When orthorhombic Cu₂NiSn intermetallic (Pmmn) is calculated with SevenNet-0 (machine-learned potential), the bulk modulus B is 132 GPa.
We ran PW91 on tetragonal barium hafnium oxide (Ba₂HfO₄) (I4/mmm) and found that its cell volume per atom is 17.0 Å^3/atom.
When hexagonal ScBN₂ (P6̄m2) is calculated with rev-vdW-DF2, the cell volume per atom is 10.2 Å^3/atom.
When half-Heusler LuNiSb (F-43m) is calculated with PBE+U, the bulk modulus B is 95 GPa.
We ran GLLB-SC on theta-Al₂O₃ (uniaxially strained by +4.5% along [010]) and found that its directional harmonic mean hole mass ⟨1/mh*⟩⁻¹ is 7.687 m0.
We ran SevenNet-0 (machine-learned potential) on rutile SnO₂ (P4₂/mnm) (uniaxially strained by -1.5% along [001]) and found that its minimum optical phonon frequency ω_min at the Γ point (imaginary modes negative) is 106.5 cm-1.
When orthorhombic niobium tungsten molybdenum selenide (NbW₂MoSe₈) (Pmm2) is calculated with GFN1-xTB (tight binding), the bulk modulus B is 51 GPa.
We ran GGA-PBE on orthorhombic PtNiCu₂Al₄ intermetallic (Pmmm) (biaxial ε∥ = -1%, (001) plane) and found that its cell volume per atom is 13.4 Å^3/atom.
When monoclinic Ge₄S₂SeTe (Pm) (+2% [100] uniaxial strain, lateral dimensions fixed) is calculated with rev-vdW-DF2, the calculated Eg is 0.77 eV.
When wurtzite CdS (biaxial ε∥ = -1%, (101̄0) plane) is calculated with SevenNet-l3i5+D3(BJ) (machine-learned potential) (remark: without LO-TO splitting), the maximum zone-center phonon frequency (no LO-TO splitting) is 287 cm-1. Experimentally, CdS (F-43m) has a highest zone-centre phonon of 246 cm⁻¹ (film, 4.1 nm, 100 K, in situ resonant Raman).
We ran optB88-vdW on CSnO4 (C2) and found that its conduction-band effective mass is 0.44 m0.
When orthorhombic yttrium scandium nitride (YSc₅N₆) (Pmmm) is calculated with MACE-MPA-0 (machine-learned potential), the bulk modulus B is 181 GPa.
When orthorhombic ruthenium cobalt nickel silicide (RuCo₂Ni₃Si₃) (Amm2) is calculated with SevenNet-l3i5 (machine-learned potential) (remark: doubtful: it relaxed to a cell whose proportions differ from the given one's by over 8%; without LO-TO splitting), the maximum zone-center phonon frequency (no LO-TO splitting) is 457 cm-1.
When orthorhombic lithium bismuth niobium oxide (Li₂BiNbO₆) (Amm2) is calculated with r²SCAN (remark: doubtful), the conduction-band effective mass is 0.71 m0.
When an ultrathin sheet of Pt₂SSe₃ is calculated with GGA-PBEsol (remark: doubtful), the conduction-band effective mass is 0.35 m0.
We ran HSE06@PBE on rutile HfO₂ (P4₂/mnm) (starting from the rutile prototype) and found that its calculated Eg is 5.82 eV. In experiments on HfO2 (phase not stated), the band gap is 5.6 eV (approximate, gate dielectric).
We ran GGA-PBE on BiTaC2 (P3m1) and found that its formation energy per atom is 0.69 eV/atom.
We ran GGA-PBEsol on an ultrathin sheet of bismuth gallium telluride (BiGaTe₃) and found that its calculated Eg is 0.16 eV.
We ran HSE06@PBE on kalsilite (KAlSiO₄) (P6₃) (biaxial ε∥ = -2%, (112̄0) plane) and found that its calculated minimum vertical band gap is 6.444 eV.
When orthorhombic yttrium scandium nitride (Y₂Sc₃N₅) (Immm) is calculated with GGA-PBEsol, the G_VRH is 141.8 GPa, the polycrystalline Young's modulus (Hill) is 340.9 GPa, the ν_VRH is 0.202, the longitudinal acoustic velocity (polycrystalline average) is 8.635 km/s, the aggregate shear-wave velocity VS is 5.278 km/s and the elastic-constant Debye temperature TD is 748.0 K.
We ran GGA-PBE on Co3NiSiPb (P3m1) and found that its mean density of states in a window of roughly ±0.2 eV centred on EF is 1.166 states/eV per atom, its spin polarization near EF is -44.35 % and its maximum local spin moment is 0.891 μB.
When monoclinic Sn₂Ge₃SiN₈ (Cm) (uniaxially strained by -1.2% along [001]) is calculated with GGA-PBEsol, the E_strained − E_unstrained is 1.840 meV/atom and the uniaxial stress σ (positive in tension) is -4.430 GPa.
When 2H-WTe₂ is calculated with HSE, the calculated minimum vertical band gap is 1.254 eV.
We ran PBE+D3(BJ) on monoclinic silver indium chloride (AgInCl₄) (C2/m) and found that its static dielectric constant is 7.2.
We ran r²SCAN on AgCuCl2 (P3m1) and found that its conduction-band effective mass is 0.27 m0.
When rhombohedral SnSi₇C₈ (R3m) is calculated with GGA-PBEsol, the directional harmonic mean hole mass ⟨1/mh*⟩⁻¹ is 0.612 m0.
We ran GGA-PBEsol on tetragonal tungsten molybdenum oxide (WMoO₆) (P4mm) (biaxial ε∥ = +2%, (001) plane) and found that its unit cell dimension a is 5.389 Å, its lattice constant c is 3.924 Å, its crystallographic density Dx is 5.476 g/cm³, its longest Mo bond length in the first coordination shell is 1.918 Å and its εzz (z normal to the (001) plane) is -1.586 %.
When Ba2LaRuO6 (R-3) is calculated with AM05 (remark: doubtful: the gap is so narrow that the bands may be crossed or inverted), the calculated Eg is 0.03 eV.
When tetragonal ZrO₂ (biaxial ε∥ = -3%, (001) plane) is calculated with GW (G0W0@PBEsol), the calculated Eg is 5.91 eV. In the lab, unstrained ZrO2 (tetragonal, P42/nmc) shows a band gap of 5.8 eV.
When orthorhombic Ag₂YTe₂F (Cmmm) is calculated with BLYP, the cell volume per atom is 28.1 Å^3/atom.
We ran rSCAN on orthorhombic hafnium zirconium oxide (HfZr₃O₈) (Amm2) (under biaxial strain of +1% in the (010) plane, other dimensions fixed) and found that its conduction-band effective mass is 0.89 m0.
When monoclinic barium gallium tantalum oxide (Ba₄GaTaO₈) (C2/m) (+3.6% [100] uniaxial strain, lateral dimensions fixed) is calculated with MACE-MPA-0 (machine-learned potential), the E_strained − E_unstrained is 10.09 meV/atom and the uniaxial stress σ (positive in tension) is 5.029 GPa.